Computed values

crystal & space group & system & method & remark & result & lab value \\
\hline
tetragonal PbTi$_{2}$NbO$_{6}$ & P4/mmm & - & MACE-MPA-0 (machine-learned potential) & without LO-TO splitting & highest optical phonon frequency at Γ 649 cm-1 & - \\
monoclinic ordered Sn$_{0.5}$Ge$_{0.5}$O$_{2}$ & P2$_{1}$/c & (001)-plane biaxial strain: +0.8% & DFT-PBEsol & - & elastic strain energy 1.660 meV atom⁻¹; mean in-plane stress σ$_{∥}$ (positive = tensile) 3.381 GPa & - \\
NbNCl & Pmn21 & - & SevenNet-0 (machine-learned potential) & - & Hill-averaged shear modulus G$_{H}$ 6.76 GPa; Young's modulus E in the Hill approximation 16.97 GPa; ν$_{VRH}$ 0.255; polycrystalline longitudinal sound velocity 2.442 km s⁻¹; polycrystalline shear wave velocity 1.400 km s⁻¹; θ$_{D}$ from elastic constants 163.2 K & - \\
Cu2SnS3 & Cc & +0.8% biaxial strain in the (100) plane & MACE-MPA-0 (machine-learned potential) & - & cell volume per atom 20.6 Å3/atom & unstrained Cu2SnS3 (Cc): volume 20.11 Å³/atom (diffraction) \\
cubic Ca$_{3}$SrS & Pm$\bar{3}$m & - & DFT-PBE & doubtful & D(E) averaged from about 0.2 eV below to about 0.2 eV above E$_{F}$ 0.617 states/eV per atom & - \\
monoclinic Rb$_{2}$CrW$_{3}$O$_{12}$ & C2/m & - & DFT (r2SCAN) & - & total magnetic moment per atom 0.11 μB/atom & - \\
monoclinic ScCu$_{3}$In$_{2}$O$_{6}$ & C2/m & (001)-plane biaxial strain: +1.6% & DFT-PBEsol & - & longest O–X distance (X = first-shell neighbor) 1.819 Å; out-of-plane strain normal to (001) -1.052 % & - \\
C14 Laves phase TiFe$_{2}$ & - & (11$\bar{2}$0)-plane biaxial strain: +2% & DFT-PBEsol & - & length of lattice vector a 4.684 Å; unit cell dimension c 7.779 Å; density ρ 7.310 g/cm^3; average nearest-neighbor distance 2.415 Å; distance from titanium to the closest atom in its first coordination shell 2.689 Å; longest Ti–X distance (X = first-shell neighbor) 2.901 Å & TiFe2 (P63/mmc): a = 4.793, c = 7.81 Å (powder, energy-dispersive XRD at zero pressure) \\